Calculated properties

HSE06@PBE gives ordered Sn0.5Si0.5O2 (space group P21) a theoretical widest gap near the Fermi level of 4.649 eV and a theoretical gap between filled and empty levels of 4.649 eV. r2SCAN+D3(BJ) gives a Sb dopant on a Cd site in ordered Cd0.25Zn0.75S (space group P3m1) (on 1 of 4 sublattice sites) a theoretical widest gap near the Fermi level of 1.438 eV and a theoretical gap between filled and empty levels of 0.000 eV. When Cd0.25Zn0.75S (alloy, P63mc) is measured, the band gap is 3.2 eV (film, optical absorption). HSE06@PBE predicts that 6H-GeC has a theoretical widest gap near the Fermi level of 2.893 eV and a theoretical gap between filled and empty levels of 2.893 eV. HSE06+D3(BJ) gives As substituting for Te (site 2 of 5) in Mg2BeCd2Te5 (space group R3m) (6.67% As) a theoretical widest gap near the Fermi level of 1.930 eV and a theoretical gap between filled and empty levels of 0.000 eV. LDA gives a Br dopant on a Cl site in β-ZrNCl (on 1 of 8 sublattice sites) a theoretical widest gap near the Fermi level of 1.621 eV and a theoretical gap between filled and empty levels of 1.621 eV. Experimentally, undoped ZrNCl (R-3m) has a band gap of 2.5 eV. LDA predicts that a neutral Li interstitial defect in Sc3In4GaBAl3N12 (space group P3) (24-atom supercell) has a theoretical widest gap near the Fermi level of 1.146 eV and a theoretical gap between filled and empty levels of 0.000 eV. mBJ predicts that B6P5N (space group Cm) has a theoretical widest gap near the Fermi level of 2.064 eV and a theoretical gap between filled and empty levels of 2.064 eV. rSCAN predicts that a neutral missing N atom (site 8 of 8) in Sn2GeSi3N8 (space group Pm) (28-atom supercell) has a theoretical widest gap near the Fermi level of 1.453 eV and a theoretical gap between filled and empty levels of 0.000 eV. PBE0 gives 2H-WS2 a theoretical widest gap near the Fermi level of 2.348 eV and a theoretical gap between filled and empty levels of 2.348 eV. Experiment gives it a band gap of 1.4 eV (layered van der Waals crystal, 300 K, ionic liquid-gated ambipolar transistor transfer curves). HSE03 gives neutral Se on the S site (site 3 of 3) in ordered ZrS1.5Se0.5 (space group P3m1) (54-atom supercell) a theoretical widest gap near the Fermi level of 0.885 eV and a theoretical gap between filled and empty levels of 0.885 eV. PBE0@PBE predicts that WMo3Se6Te2 (space group P3m1) has a theoretical widest gap near the Fermi level of 1.811 eV and a theoretical gap between filled and empty levels of 1.811 eV. rev-vdW-DF2 predicts that H2NiO2 (space group P-3m1) has a theoretical widest gap near the Fermi level of 0.922 eV and a theoretical gap between filled and empty levels of 0.922 eV. In experiments on it, the band gap is 3.5 eV (powder, UV-Vis diffuse reflectance edge). HSEsol gives a neutral missing B atom (next to 6 B) in rhombohedral B4C (60-atom supercell) a theoretical widest gap near the Fermi level of 0.492 eV, a theoretical gap between filled and empty levels of 0.332 eV, a net spin moment of the cell of 0.996 μB and a largest spin moment on one atom of 0.117 μB. As measured, undoped B4C (R-3m) has a band gap of 2.09 eV (optical measurements). r²SCAN gives Al2CS (space group R3m) (under -2% of biaxial strain in the (0001) plane (on the ordered crystal's own axes)) a theoretical widest gap near the Fermi level of 1.105 eV and a theoretical gap between filled and empty levels of 1.105 eV. PBEsol gives Mg2GeSiN4 (space group P21) a theoretical widest gap near the Fermi level of 3.417 eV and a theoretical gap between filled and empty levels of 3.417 eV. SCAN predicts that Ga2AlAs2P (space group I-4m2) has a theoretical widest gap near the Fermi level of 1.465 eV and a theoretical gap between filled and empty levels of 1.465 eV. HSE06 gives ordered InAs0.75P0.25 (space group P-43m) a theoretical widest gap near the Fermi level of 0.515 eV and a theoretical gap between filled and empty levels of 0.515 eV. PBEsol predicts that an O dopant on a N site (site 2 of 2) in phenacite-type Ge3N4 (on 1 of 16 sublattice sites) has a theoretical widest gap near the Fermi level of 1.518 eV and a theoretical gap between filled and empty levels of 0.000 eV. PBE predicts that a F dopant on an O site (site 4 of 4) in ordered Hf0.5Zr0.5O2 (space group Pc) (on 1 of 16 sublattice sites) has a theoretical widest gap near the Fermi level of 3.864 eV and a theoretical gap between filled and empty levels of 0.000 eV. PBE gives Cl substituting for O in anatase-type ZrO2 (space group I41/amd) (1 in 20) a theoretical widest gap near the Fermi level of 3.822 eV and a theoretical gap between filled and empty levels of 0.000 eV. In the lab, undoped ZrO2 (phase not stated) shows a band gap of 5.8 eV (indirect). HSE06 gives ordered Sn0.2Ge0.1Si0.7 (space group Imm2) a theoretical widest gap near the Fermi level of 0.495 eV and a theoretical gap between filled and empty levels of 0.495 eV. PBE+D3(BJ) gives a Ge dopant on an In site (site 1 of 2) in In2GaAl2P5 (space group R3m) (on 1 of 8 sublattice sites) a theoretical widest gap near the Fermi level of 0.876 eV and a theoretical gap between filled and empty levels of 0.000 eV. PBE predicts that a neutral H interstitial defect in AsFe2SbO6 (space group R3m) (30-atom supercell) has a theoretical widest gap near the Fermi level of 0.488 eV and a theoretical gap between filled and empty levels of 0.000 eV. LDA predicts that a neutral missing Sb atom (site 1 of 2) in a sheet of GeSb2Se4 (28-atom supercell) has a theoretical widest gap near the Fermi level of 0.353 eV and a theoretical gap between filled and empty levels of 0.000 eV. PBEsol predicts that neutral Sr on the Sn site in SrSnO3 (space group Imma) (30-atom supercell) has a theoretical widest gap near the Fermi level of 2.662 eV and a theoretical gap between filled and empty levels of 0.000 eV. As measured, undoped SrSnO3 (perovskite, Pnma) has an optical gap of 4.06 eV. HSE06 gives a sheet of GaSe a theoretical widest gap near the Fermi level of 3.067 eV and a theoretical gap between filled and empty levels of 3.067 eV. PBEsol gives TlInTe5 (space group I-4) a theoretical widest gap near the Fermi level of 0.279 eV and a theoretical gap between filled and empty levels of 0.279 eV. PBE0 predicts that the neutral Mn self-interstitial in Li2CdMn3O8 (space group R-3m) (28-atom supercell) (remark: doubtful) has a theoretical widest gap near the Fermi level of 2.130 eV. LDA gives ordered PbS0.5Se0.5 (space group C2/m) a theoretical widest gap near the Fermi level of 0.250 eV and a theoretical gap between filled and empty levels of 0.250 eV. Experiment gives PbS0.5Se0.5 (alloy, Fm-3m) a band gap of 0.33 eV (300 K). r2SCAN+D3(BJ) gives ordered SnS1.5Se0.5 (space group P3m1) a theoretical widest gap near the Fermi level of 0.999 eV and a theoretical gap between filled and empty levels of 0.999 eV. B3LYP predicts that the neutral Ti self-interstitial in Pb2ZrTiO6 (space group Pm) (30-atom supercell) has a theoretical widest gap near the Fermi level of 2.059 eV and a theoretical gap between filled and empty levels of 1.486 eV. PBEsol predicts that ordered Ge0.25Si0.75C (space group P3m1) has a theoretical widest gap near the Fermi level of 1.866 eV and a theoretical gap between filled and empty levels of 1.866 eV.